Simulation summary

Compound	Space group	Case	Theory	Remark	Result	observed
Ta3Pd	Cmmm	(100) surface, 8.6 Å film	DFT-LDA	-	electronic DOS in a window of about ±0.2 eV centered on the Fermi energy 1.066 states/eV per atom	-
YMn2Si	R3m, #160	(11-20) slab, thickness t = 11.5 Å	GGA-PBEsol	-	E_vac − E_F 4.03 eV	-
CaLaO4	Cm, #8	(010) slab, thickness t = 4.0 Å	GGA-PBEsol	-	mean NN distance 1.921 angstrom; film thickness measured between the outermost atomic centers 2.138 angstrom; shortest interatomic distance d_min 1.366 angstrom	-
Cu2C3S3	P-1, #2	Ga replacing C (Ga_C) (site 1 of 3), site fraction 1/12	HSE12s	-	electronic DOS in a window of about ±0.4 eV centered on the Fermi energy 0.179 states/eV per atom	-
CaSi2O5	P-1	-	MS1	doubtful: it includes the strain energy of another functional's geometry	formation energy from the elements -2.96 eV per atom	formation enthalpy -2483 kJ/mol, or -3.217 eV per atom (by high-temperature oxide melt calorimetry)
Fe8N	-	(101) film, roughly 8 Å in thickness, outermost Fe sites occupied by Mn	optPBE-vdW	-	electronic DOS in a window of about ±0.2 eV centered on the Fermi energy 0.929 states/eV per atom; spin polarization near the Fermi level -13.09 %; largest atomic spin magnetic moment 2.982 μ_B	-
BaCdS2	Pnma	-	GGA-PBEsol	-	formation energy from the elements -1.41 eV per atom	-
Mo2ReSe6	Cm, #8	-	r²SCAN+SOC	-	calculated VBM–CBM gap 0.00 eV	-
SrSi2-type BaSi2	-	Ga replacing Si (Ga_Si), site fraction 1/16	HSE	-	calculated largest eigenvalue gap in the neighborhood of the Fermi level 0.246 eV; calculated energy gap between occupied and unoccupied states 0.000 eV	undoped BaSi2 (Pnma): band gap 1.3 eV
Ti6CSb2	Fm-3m	(111) surface, 9.6 Å film	GGA-PBEsol	-	surface energy per unit area 1.53 J/m2	-
Li2BrI	I-42d, #122	(110) slab, thickness t = 4.3 Å	DFT-LDA	doubtful: it includes the strain energy of another functional's geometry	surface energy per unit area 0.20 J/m2	-
ScPt2Zn2Ga2	R-3m, #166	-	r²SCAN+SOC	doubtful: it includes the strain energy of another functional's geometry	formation energy from the elements -0.71 eV per atom	-
Hf3GeCN	P-3m1, #164	As replacing Ge (As_Ge), site fraction 1/6	r²SCAN	-	substitutional energy -0.27 eV	-
VTa2NbC4	R-3m, #166	Cr replacing Nb (Cr_Nb), site fraction 1/4	r²SCAN+rVV10	doubtful	electronic DOS in a window of about ±0.4 eV centered on the Fermi energy 0.351 states/eV per atom; spin polarization near the Fermi level -2.65 %; total magnetic moment per cell 2.492 μ_B; largest atomic spin magnetic moment 2.221 μ_B	-
GaSi3Sn4Bi4	Cm, #8	-	MS-B86bl	doubtful: it includes the strain energy of another functional's geometry	mixing enthalpy with respect to I4mm GaSnBi and I4mm SiSnBi 3.576 meV/atom	-
ScTi2Al4	I4/mmm, #139	neutral Ti-on-Sc antisite (Ti_Sc), 28-atom simulation cell	GGA-PBEsol	-	electronic DOS in a window of about ±0.4 eV centered on the Fermi energy 0.894 states/eV per atom	-
FrNiBr3	P63/mmc	neutral Fr interstitial, 30-atom cell	GGA-PBEsol	-	total magnetic moment per cell 11 μ_B; largest atomic spin magnetic moment 1.363 μ_B	-
Mo2Zn	P-3m1	(10-10) surface, 15.3 Å film	r²SCAN+D3(BJ)	-	electronic DOS in a window of about ±0.2 eV centered on the Fermi energy 0.675 states/eV per atom	-
V2Ru3Fe3	R3m, #160	W replacing vanadium (W_V) (14-fold site), site fraction 1/8	GGA-PBEsol	-	electronic DOS in a window of about ±0.4 eV centered on the Fermi energy 0.837 states/eV per atom; spin polarization near the Fermi level -13.13 %; total magnetic moment per cell 35.59 μ_B; largest atomic spin magnetic moment 2.919 μ_B	-
Sr4ZnIn3	P4/mmm	(110) surface, 13.9 Å film	GGA-PBEsol	-	E_vac − E_F 3.02 eV	-
CsCu2Cl2I	P2_1/m, #11	neutral I self-interstitial (I_i), 24-atom simulation cell	HSE	-	calculated largest eigenvalue gap in the neighborhood of the Fermi level 1.797 eV; calculated energy gap between occupied and unoccupied states 0.749 eV; total magnetic moment per cell 1 μ_B; largest atomic spin magnetic moment 0.370 μ_B	-
AuZn2Ga	P4/mmm, #123	-	HSE	-	calculated VBM–CBM gap 0.00 eV	-
AgCuIn2Bi2	F222, #22	-	GGA-PBEsol	-	electronic DOS in a window of about ±0.4 eV centered on the Fermi energy 0.372 states/eV per atom	-
orthorhombic Bi2SiO5	Cmc2_1, #36	Ti replacing Bi (Ti_Bi), site fraction 1/8	GGA-PBEsol	doubtful: the moment doesn't fit the electron count, so bands are partly filled on this k-mesh	total magnetic moment per cell 0.806 μ_B; largest atomic spin magnetic moment 0.533 μ_B	-
ScZrRuCo	P4mm, #99	-	PBEsol+DMFT	-	maximum long-time d-shell magnetic moment in the paramagnetic phase 0.213 μ_B; largest unscreened (instantaneous) d-shell local moment 1.443 μ_B; mass enhancement m*/m 1.278	-
tetragonal CrB	-	-	GGA-PBEsol	-	electronic DOS in a window of about ±0.4 eV centered on the Fermi energy 0.623 states/eV per atom	-
Au2Cu3InSn6	P-3m1	(10-10) surface, 7.4 Å film	r²SCAN	-	calculated VBM–CBM gap 0.00 eV	-
In4Se3S	-	sheet	GGA-PBEsol	doubtful	ionization potential 6.04 eV	-
V5Ga3	I-4m2, #119	neutral H at an interstitial site (H_i), 32-atom simulation cell	HSEsol	-	electronic DOS in a window of about ±0.4 eV centered on the Fermi energy 0.420 states/eV per atom	-
Sn2Ge2S3Se5	Pm, #6	sheet, number of layers: 1	rVV10	doubtful: the gap is so narrow that the bands may be inverted	hole effective mass (harmonic mean over directions) 0.352 m₀	-
CoAgCu	P2/m, #10	-	SOGGA11	-	calculated VBM–CBM gap 0.00 eV	-
Sc3NiAl5	P31m	neutral Ar interstitial, 27-atom cell	GGA-PBEsol	-	electronic DOS in a window of about ±0.4 eV centered on the Fermi energy 0.412 states/eV per atom	-